DFT results

1. antifluorite Li2Te (Fm-3m), at 0.5 GPa: PET-OMat-S (machine-learned potential) average volume per atom 23 Å³/atom [measured: Li2Te (Fm-3m) at ambient pressure: volume 22.93 Å³/atom (diffraction)]